Calculated properties

MgCd3 in Pm-3m by LDA → V/N 19 Å³ per atom [lab value: MgCd3 (P63/mmc): volume = 21.22 Å³/atom (diffraction)]
Zn<sub>3</sub>MgNa<sub>2</sub>Rb<sub>2</sub>As<sub>4</sub> in Fmm2, orthorhombic, at 4.5 GPa by r2SCAN → V/N 22 Å³ per atom
CdBeGe<sub>2</sub>As<sub>4</sub> in I-42m, tetragonal by PET-OMat-S (machine-learned potential) → V/N 23 Å³ per atom
Al8P3As4Sb in Pm by GFN1-xTB (tight binding) → V/N 22 Å³ per atom
Sn<sub>2</sub>AlIn in P4/mmm, tetragonal by r²SCAN-L → V/N 25 Å³ per atom
CuAu in P6/mmm by HSE06 → V/N 17 Å³ per atom [lab value: CuAu (P4/mmm): volume = 14.39 Å³/atom (diffraction)]
Sr4Ir2Pt2C3N in Fmmm by PBEsol → V/N 19 Å³ per atom
Co<sub>3</sub>HoB<sub>2</sub> in P6/mmm, hexagonal by SevenNet-l3i5 (machine-learned potential) → V/N 11 Å³ per atom [lab value: volume = 10.99 Å³/atom (diffraction)]